Calculated properties

When CdZn2SeTe2 [P3m1] is calculated with Stillinger-Weber (force field), the second-order elastic constant C44 is 23.82 GPa, the VRH Poisson's ratio is 0.314, the aggregate compressional wave velocity V_P is 3.903 km s⁻¹, the isotropic aggregate V_S is 2.033 km s⁻¹ and the elastic-constant Debye temperature T_D is 222.9 K.
Measurements on SnSe2 (P-3m1) find a smallest direct gap of 1.62 eV (CdI2 type, single crystal, 300 K, forbidden direct transitions, optical absorption edge). When CdI2-type tin diselenide is calculated with vdW-DF-cx, the calculated lowest direct band-gap energy E_dir is 0.386 eV.
We ran GGA-PBE on Na3TaNb2O9 [P-3m1] ((0001) biaxial strain, ε_∥ = +3%, ε_⊥ = 0) and found that its average in-plane stress (tensile positive) is 11.12 GPa.
When orthorhombic zinc silicon nitride [Pna21] is calculated with r²SCAN, the V/N is 10 Å3/atom.
We ran PET-OMat-S (machine-learned potential) on Ir3Ru2PtSi3 [Amm2] and found that its V/N is 14 Å3/atom.
When AsAlN2 [P3m1] is calculated with optB88-vdW, the lowest optical-branch frequency at the BZ center (negative for an imaginary mode) is 97.91 1/cm.
When BaSc2Si2O8 [P-3] is calculated with rigid-ion Morse (force field) (remark: doubtful: it relaxed to a cell whose proportions differ from the given one's by over 8%), the V/N is 17 Å3/atom.
When BiNbTe4 [P-6m2] is calculated with SCAN, the DOS within ~0.2 eV of E_F is 0.835 states/eV per atom.
We ran GGA-PBEsol on In2GaAl3P3As3 [Cm] and found that its m_e* is 0.10 m0.
We ran GGA-PBE on TiReFeIr [P4mm] (remark: doubtful) and found that its DOS within ~0.2 eV of E_F is 0.643 states/eV per atom, its Fermi-surface average of v_F is 3.088 10⁵ m/s, its spin polarisation near the Fermi level is -37.47 % and its maximum atom-resolved spin moment is 1.910 μ_B.
When TiMoC [P3m1] (-0.5% uniaxial strain along [0001]) is calculated with GGA-PBEsol, the V/N is 12 Å3/atom.
We ran PET-MAD-S 1.6 (machine-learned potential) on PtRhAl4 [P4/mmm] (+4.5% uniaxial strain along [100]) and found that its V/N is 18 Å3/atom.
When GeWO5 [I4mm] is calculated with r²SCAN (remark: doubtful), the m_e* is 1.07 m0.
We ran GGA-PBE on Ga4AsP3 [P-43m] (+1.2% uniaxial strain along [110]) and found that its mass density is 4.279 g cm⁻³, its average nearest-neighbor distance ⟨d_NN⟩ is 2.403 angstrom, its shortest As nearest-neighbour distance is 2.453 angstrom, its distance from arsenic to the furthest atom in its first coordination sphere is 2.463 angstrom and its mean transverse strain ε_trans is -0.259 %.
We ran r²SCAN on HfTa5N6 [P-6m2] and found that its DOS within ~0.4 eV of E_F is 0.192 states/eV per atom.
We ran PBE+D3(BJ) on In3GaSe3S [P3m1] ((0001)-plane biaxial strain: -1.5%) and found that its calculated lowest direct band-gap energy E_dir is 0.740 eV.
We ran GGA-PBEsol on Mg2SO [P4/mmm] (-0.5% biaxial strain in the (001) plane) (remark: without LO-TO splitting) and found that its maximum zone-center phonon frequency (no LO-TO splitting) is 477 1/cm.
We ran rev-vdW-DF2 on Au2PbSnS5 [P3m1] and found that its DOS within ~0.2 eV of E_F is 0.544 states/eV per atom.
We ran PBE+D3(BJ) on NbW3S5Se3 [Pm] (+2.25% biaxial strain in the (001) plane) (remark: doubtful) and found that its DOS within ~0.4 eV of E_F is 0.253 states/eV per atom.
When orthorhombic Cu2GeSe3 [Imm2] (+0.5% biaxial strain in the (001) plane) is calculated with r²SCAN, the DOS within ~0.2 eV of E_F is 0.133 states/eV per atom.
When Au3In [Cmmm] is calculated with LDA (remark: doubtful), the DOS within ~0.2 eV of E_F is 0.242 states/eV per atom and the Fermi-surface average of v_F is 12.45 10⁵ m/s.
We ran LDA on As4S3Te3 [Immm] (at 2 GPa) and found that its V/N is 21 Å3/atom.
When W4SSe7 [P3m1] is calculated with PBE+D3(BJ), the V/N is 20 Å3/atom.
Experiment gives unstrained TiC (Fm-3m) a volume of 10.13 Å³/atom (diffraction). We ran MEAM (force field) on rock-salt TiC [Fm-3m] (+2% uniaxial strain along [001]) and found that its V/N is 11 Å3/atom.